{"formula": "Rb2MnHgCl6", "sg": "R-3", "case": "(10-10) surface, 8.4 Å film", "xc": "GGA-PBEsol", "remark": "not the ground state", "electron affinity χ [eV]": 3.9}
{"formula": "SrTe (strontium telluride)", "sg": "P6₃/mmc, #194", "case": "(101̄0) facet, 11.9 Å thick film", "xc": "vdW-DF2", "electron affinity χ [eV]": 3.2, "experiment": "SrTe (Fm-3m): electron affinity 2.4 eV (temperature dependence of conductivity and thermionic emission)"}
{"formula": "PbSn₄S₅ (100)", "sg": "I4, #79", "case": "13.7 Å thick film", "xc": "r²SCAN", "electron affinity χ [eV]": 3.4}
{"formula": "Pb₃SnSe₄", "case": "(110)-oriented film, ~12 Å slab cut parallel to {100} of the cubic parent structure, with Cd occupying the outermost Sn sites", "xc": "GGA-PBEsol", "electron affinity χ [eV]": 3.8}
{"formula": "SiSSe", "sg": "P2₁/c, #14", "case": "two-dimensional (2D) nanosheet, 1 layer thick", "xc": "rVV10", "electron affinity χ [eV]": 3.5}
{"formula": "AgBiF₄ (100)", "sg": "I4₁md, #109", "case": "11.5 Å thick film", "xc": "r²SCAN", "electron affinity χ [eV]": 3.5}
{"formula": "ZnBi₂O₄ (010)", "sg": "C2/m, #12", "case": "5.1 Å thick film", "xc": "BEEF-vdW", "electron affinity χ [eV]": 3.4}
{"formula": "In₃AsSSe₂ (100)", "sg": "Pmn2₁, #31", "case": "6.2 Å thick film", "xc": "HSE06", "electron affinity χ [eV]": 4.2}
{"formula": "RbVO₃ (rubidium metavanadate)", "sg": "Pbcm, #57", "case": "(010) facet, 22.6 Å thick film", "xc": "GGA-PBEsol", "electron affinity χ [eV]": 3.4}
{"formula": "TiSnPt₂Se₈", "sg": "Cm, #8", "case": "two-dimensional (2D) nanosheet, 1 layer thick", "xc": "r²SCAN", "electron affinity χ [eV]": 4.9}
{"formula": "BaV₂F₁₂", "sg": "P1, #1", "case": "two-dimensional (2D) nanosheet, 1 layer thick", "xc": "r²SCAN+rVV10", "electron affinity χ [eV]": 6.9}
{"formula": "GeSi₂ (110)", "sg": "I4₁/amd, #141", "case": "9.6 Å film with H-terminated surfaces", "xc": "HSE06", "electron affinity χ [eV]": 3.4}